Q: What does r2SCAN+D3(BJ) give for MnC₂N₂S₂ in C2/m (parallel spin configuration)?
A: The volume per atom is 17.4 Å³ per atom.
When MnC2N2S2 (C2/m) is measured, the volume is 18.02 Å³/atom (2 K, diffraction).

Task: estimate the r²SCAN result for Ag₃NbS₃Se in R3m.
Answer: volume per atom 28.1 Å³ per atom

Task: estimate the PET-OMAD-S (machine-learned potential) result for RhSn in P2₁3.
Answer: volume per atom 16.8 Å³ per atom
In experiments on it, the volume is 16.92 Å³/atom (diffraction).

Task: estimate the GGA-PBEsol result for Os₃Ge in Pm3̄m.
Answer: volume per atom 14.2 Å³ per atom

Q: What does r²SCAN give for AgAu5Cu in Imm2?
A: The volume per atom is 16.7 Å³ per atom.

Q: What does r2SCAN+rVV10 give for KLiCdSe₂ in C2/m?
A: The volume per atom is 27.5 Å³ per atom.

Task: estimate the vdW-DF3-opt2 result for C₁₄H₁₄N₄O₄ in P1̄.
Answer: volume per atom 9.0 Å³ per atom
In the lab, it shows a volume of 9.93 Å³/atom (298 K, diffraction).

Q: What does r²SCAN give for AgNa₂VSe₄ in I4̄2m?
A: The volume per atom is 25.0 Å³ per atom.

Q: What does HSE give for IrNiCu₂ in C2/m (+1% isotropic strain within the (100) plane)?
A: The volume per atom is 12.3 Å³ per atom.

Task: estimate the PET-MAD-S 1.6 (machine-learned potential) result for ZnAl₂SnN₄ in Pm.
Answer: volume per atom 11.9 Å³ per atom

Task: estimate the r2SCAN+D3(BJ) result for C₂Cl₄N₃P in Cmcm.
Answer: volume per atom 19.3 Å³ per atom

Q: What does PET-MAD-S 1.6 (machine-learned potential) give for BaCaIr₃Rh in R3̄m?
A: The volume per atom is 19.1 Å³ per atom.

Task: estimate the r²SCAN result for Cd₂PbO₄ in Pbam.
Answer: volume per atom 13.5 Å³ per atom

Q: What does GGA-PBEsol give for Sn₄Pb₂STe₅ in P3m1 (-1.5% axial strain in the [112̄0] direction)?
A: The volume per atom is 30.4 Å³ per atom.

Task: estimate the HSE06+D3(BJ) result for iodine in I4/mmm (pressure: 4 GPa).
Answer: volume per atom 30.4 Å³ per atom
In the lab, I (Cmce) at ambient pressure shows a volume of 41.15 Å³/atom (100 K, diffraction).

Task: estimate the r²SCAN result for RuRh₈ in I4/mmm.
Answer: volume per atom 13.7 Å³ per atom

Task: estimate the PET-MAD-S 1.6 (machine-learned potential) result for Zr₇AlN₂ in Fm3̄m.
Answer: volume per atom 18.3 Å³ per atom

Q: What does r2SCAN+D3(BJ)-ATM give for ScRuZn₅ in P4/mmm (+2.4% isotropic strain within the (001) plane)?
A: The volume per atom is 16.6 Å³ per atom.

Q: What does r²SCAN give for FePd₈Cu₂ in C2/m (-2% isotropic strain within the (001) plane)?
A: The volume per atom is 13.9 Å³ per atom.

Q: What does r²SCAN give for KCu₃S₂ in R3̄m?
A: The volume per atom is 18.1 Å³ per atom.
Experimentally, KCu3S2 (C2/m) has a volume of 18.23 Å³/atom (diffraction).

Q: What does GGA-PBEsol give for BaGa₄O₇ in Pmn2₁?
A: The volume per atom is 14.2 Å³ per atom.

Q: What does GGA-PBEsol give for Ni₅Ag₃In₄ in P3m1 (+1.5% axial strain in the [112̄0] direction)?
A: The volume per atom is 15.1 Å³ per atom.

Q: What does GGA-PBEsol give for Fe3CoS6 in R-3?
A: The volume per atom is 13.7 Å³ per atom.

Q: What does r²SCAN give for rock-salt ZnS in Fm-3m?
A: The volume per atom is 16.2 Å³ per atom.
Experiment gives ZnS (10-layer polytype, P63mc) a volume of 19.76 Å³/atom (diffraction).